First-principles data

crystal; space group; functional; volume [Å³ per atom]; expt.
CuS; F-43m; PBEsol; 16.9; CuS (P63/mmc): volume 17.04 Å³/atom (diffraction)
AgCuGa2Te2Se2; C2; PBEsol; 25.5; -